Formula	Space group	System	Theory	Average volume per atom [Å3/atom]	expt.
alpha-Zn3P2	P42/nmc	at 5 GPa	SevenNet-0 (machine-learned potential)	18	Zn3P2 (P42/nmc) at ambient pressure: volume = 18.59 Å³/atom (diffraction)
ordered Ge0.375Si0.625	Pmm2, No. 25	-	PET-OMAD-S (machine-learned potential)	21	-